## P$_2$S$_3$ (diphosphorus trisulfide) (space group P$\bar{1}$)
rVV10 results
mean atomic volume: 23 Å3/atom

## AgGeSb (space group P2$_1$3)
GGA-PBEsol results
remark: doubtful
density of states N(E) averaged over approximately E$_F$ ± 0.4 eV: 0.498 states/eV per atom

## rubidium potassium selenide (Rb$_{3}$KSe$_{2}$) (space group #115)
HSE results
calculated VBM–CBM gap: 2.7 eV

## Mg$_2$Pb$_3$S$_3$Se$_2$ (space group R$\bar{3}$m)
HSE results
mean atomic volume: 24 Å3/atom

## Ga$_5$InP$_6$ (space group R3)
PBEsol+D3(BJ) results
calculated minimum direct band gap: 1.259 eV

## RhSb (space group P6$_3$/mmc)
GGA-PBEsol results
mean atomic volume: 19 Å3/atom
experiment: RhSb (Pnma): volume = 18.26 Å³/atom (diffraction)

## LiZrPtIn (space group F-43m), +1% biaxial strain in the (001) plane
PBEsol on HSE06 bands+SOC results
directionally averaged electron mobility at 300 K: 36.88 cm² V⁻¹ s⁻¹
μ$_n$ (∥ strain plane, avg., 300 K): 36.96 cm² V⁻¹ s⁻¹
μ$_e$ at 300 K (⊥ strained plane): 36.72 cm² V⁻¹ s⁻¹
Tr(μ$_h$)/3 at T = 300 K: 36.70 cm² V⁻¹ s⁻¹
mean mobility of holes parallel to the strained plane at 300 K: 34.76 cm² V⁻¹ s⁻¹
out-of-plane hole mobility at 300 K (normal to the strain plane): 40.58 cm² V⁻¹ s⁻¹

## Al$_3$Co$_2$ (space group P$\bar{3}$m1)
optB88-vdW results
density of states N(E) averaged over approximately E$_F$ ± 0.2 eV: 0.801 states/eV per atom
modulus of rigidity (Hill average): 77.56 GPa
aggregate Young's modulus Y (VRH): 196.4 GPa
single-crystal elastic constant C11: 240.4 GPa
single-crystal elastic constant C12: 98.35 GPa
single-crystal elastic constant C13: 74.11 GPa

## ScF$_3$ (scandium(III) fluoride) (space group Pm$\bar{3}$m)
SevenNet-l3i5 (machine-learned potential) results
mean atomic volume: 17 Å3/atom
experiment: volume = 16.15 Å³/atom (300 K, diffraction)

## Cs3NaMoWO8 (space group P3m1), +1% biaxial strain in the (0001) plane
vdW-DF3-opt1 results
mean atomic volume: 20 Å3/atom

## BrCa$_2$ClH$_2$O$_2$ (space group P3m1), using the Pb$_2$H$_2$O$_2$ClBr cell parameters
HSE results
calculated minimum direct band gap: 5.333 eV

## CdRh$_2$Zr$_3$ (space group Fmmm), using the Rh$_2$CdIn$_3$ cell parameters
r²SCAN results
remark: without LO-TO splitting
highest optical phonon frequency at Γ: 241 1/cm

## CdMg$_2$Te$_5$Zn$_2$ (space group R3m)
SCAN results
remark: doubtful: it includes the strain energy of another functional's geometry
formation energy: -0.7 eV/atom

## Hf2TiN2 (space group R-3m)
PET-MAD-S 1.6 (machine-learned potential) results
frequency of the lowest Γ-point optical mode (negative values denote imaginary frequencies): 99.44 1/cm

## TiNi2 (space group Cmcm), +1% uniaxial strain along [010]
HSE results
calculated VBM–CBM gap: 0.0 eV

## AlB$_4$N$_5$ (space group I$\bar{4}$m2), (001) plane strained biaxially by -2.25%, remaining dimensions unchanged
r²SCAN results
remark: without LO-TO splitting
highest optical phonon frequency at Γ: 1265 1/cm

## AlAs$_2$B$_3$P$_2$ (space group P3m1), -1% biaxial strain parallel to (0001)
r²SCAN results
mean atomic volume: 14 Å3/atom

## CsH$_6$RbSi (space group F$\bar{4}$3m)
DFT-LDA results
orientationally averaged electronic relative permittivity ε$_r$,∞: 3.439
direction-averaged n(0): 1.855
n$_e$ − n$_o$: 0.000

## InN$_2$Sc (space group I4$_1$/amd)
GGA-PBEsol results
mean atomic volume: 12 Å3/atom

## ScI$_3$ (scandium(III) iodide) (space group R$\bar{3}$)
rVV10 results
frequency of the lowest Γ-point optical mode (negative values denote imaginary frequencies): 44.35 1/cm

## AlSbTeZn (space group R3m)
GGA-PBEsol results
m$_h$* (harmonic average over directions): 0.185 m_0
modulus of rigidity (Hill average): 26.44 GPa
aggregate Young's modulus Y (VRH): 67.68 GPa
single-crystal elastic constant C11: 91.18 GPa
single-crystal elastic constant C12: 33.68 GPa

## Al$_4$In$_3$Sb$_7$ (space group R3m)
HSE results
frequency of the lowest Γ-point optical mode (negative values denote imaginary frequencies): 25.22 1/cm

## ZnGa2Se3Te (space group P1)
r²SCAN results
formation energy: -0.7 eV/atom

## TaSe$_2$ (tantalum(IV) selenide) (space group R$\bar{3}$m), -2.25% [11$\bar{2}$0] uniaxial strain, lateral dimensions fixed
HSE06+D3(BJ) results
frequency of the lowest Γ-point optical mode (negative values denote imaginary frequencies): 163.4 1/cm